DFT results

DFT (PBEsol) predicts that the (1 0 1) face of tetragonal TiH<sub>2</sub> (7.6 Å thick) has a work function of 4.22 eV.
DFT (PBE) gives a neutral Si vacancy in tetragonal WSi2 (I4/mmm) (27-atom cell, Si-rich) a defect formation energy of 2.47 eV.
vdW-DF-C09 gives the (11-20) surface of TiSiC2 (P3m1) (4.8 Å film) (remark: doubtful: it includes the strain energy of another functional's geometry) a surface energy σ of 2.61 J m⁻².
GFN1-xTB (tight binding) gives rhombohedral WS<sub>2</sub> an atomic volume of 16.9 Å^3/atom. Experimentally, it has a volume of 17.74 Å³/atom (diffraction).
PBE+D3(BJ) predicts that Sn<sub>2</sub>S<sub>3</sub>Se (Cm, #8) has a calculated energy gap of 0.79 eV.
HSE06+D3(BJ) predicts that a free-standing 2D crystal of Sb<sub>2</sub>Te<sub>3</sub> (R-3m, #166) (1 ML) has a calculated E<sub>g</sub>^dir of 1.237 eV.
DFT (PBE) predicts that Li<sub>4</sub>MgHg<sub>3</sub> (Im-3m, #229) has an enthalpy of formation of -0.31 eV per atom.
DFT (PBE) predicts that a (1 0 0) slab of RuMoSr2O6 (#87) (film 8.4 angstroms in thickness) has an average distance from each atom to its closest neighbor of 2.024 Å, a slab thickness between the outermost nuclei of 7.946 Å and a shortest interatomic distance d<sub>min</sub> of 1.800 Å.
DFT-LDA gives the (0 0 1) face of γ-TiCu (P4/nmm, #129) (11.7 Å thick) a surface energy σ of 3.11 J m⁻².
DFT (PBE) predicts that a thin (110)-oriented layer of Au (about 13 Å thick, with silver in place of the outermost gold) has a near-Fermi-level density of states (DOS, window half-width ≈ 0.2 eV) of 0.273 states/eV per atom.
DFT-LDA gives the (1 0 0) face of TiSiGe (Fdd2, #43) (3.7 Å thick) a surface energy σ of 2.02 J m⁻².
PET-OMat-S (machine-learned potential) gives a neutral Y-on-Cu antisite in Y2AuCuSb4 (P-4m2) (32-atom cell, from the pure elements) a defect formation energy of -0.60 eV.
DFT (PBEsol) predicts that the (1 0 0) face of SnSi<sub>2</sub>CGe<sub>2</sub> (Imm2, #44) (7.5 Å thick) has a work function of 4.82 eV.
DFT (PBEsol) predicts that the (1 1 0) face of NaAgO (I4/mmm, #139) (13.2 Å thick) has a calculated energy gap of 1.45 eV.
DFT-LDA predicts that a free-standing 2D crystal of MoO<sub>3</sub>-II (1 ML) (remark: doubtful: it includes the strain energy of another functional's geometry) has an enthalpy of formation of -2.22 eV per atom.
DFT (PBE) gives the (11-20) face of Hf<sub>3</sub>ZrCN<sub>3</sub> (R3m, #160) (6.5 Å thick) a surface energy σ of 2.89 J m⁻².
DFT (PBE) gives the (010) surface of FeCoB2 (Amm2) (7.2 Å film) a near-Fermi-level density of states (DOS, window half-width ≈ 0.2 eV) of 0.890 states/eV per atom, a spin polarisation of the electronic states near the Fermi level of -49.25 % and a largest local magnetic moment (spin contribution) of 2.102 Bohr magnetons.
r2SCAN meta-GGA predicts that the (010) surface of RbInBr4 (P21/c) (3.6 Å film) has a conduction band minimum below the vacuum level of 3.75 eV.
PET-OMat-S (machine-learned potential) gives PtNiSi<sub>2</sub> (Pm, #6) an enthalpy of formation of -0.56 eV per atom.
DFT (PBEsol) gives the (11-20) face of Hf<sub>2</sub>CoAuSn<sub>2</sub> (R3m, #160) (4.4 Å thick) a conduction band minimum below the vacuum level of 4.05 eV.
vdW-DF gives the (0 0 1) face of C49 HfSi<sub>2</sub> (9.1 Å thick) (remark: doubtful) a near-Fermi-level density of states (DOS, window half-width ≈ 0.2 eV) of 0.301 states/eV per atom.
SevenNet-l3i5 (machine-learned potential) gives Na<sub>2</sub>LiN<sub>3</sub>O<sub>6</sub> (Imm2, #44) (remark: doubtful: the cell and its end members may not have kept one structure) a ΔE<sub>mix</sub> vs. Imm2 NaNO<sub>2</sub> and Imm2 LiNO<sub>2</sub> of 6.105 meV/atom.
DFT (PBEsol) gives a neutral Ga antisite on the P site (Ga<sub>P</sub>) in AlGa<sub>3</sub>AsP<sub>3</sub> (R3m, #160) (supercell of 32 atoms) (remark: doubtful: the moment doesn't fit the electron count, so bands are partly filled on this k-mesh) a calculated widest DOS gap near the Fermi level E<sub>F</sub> of 0.323 eV and a calculated E<sub>LUMO</sub> − E<sub>HOMO</sub> of 0.000 eV.
optB88-vdW gives Ga<sub>4</sub>AlSb<sub>5</sub> (Imm2, #44) an enthalpy of formation of -0.19 eV per atom.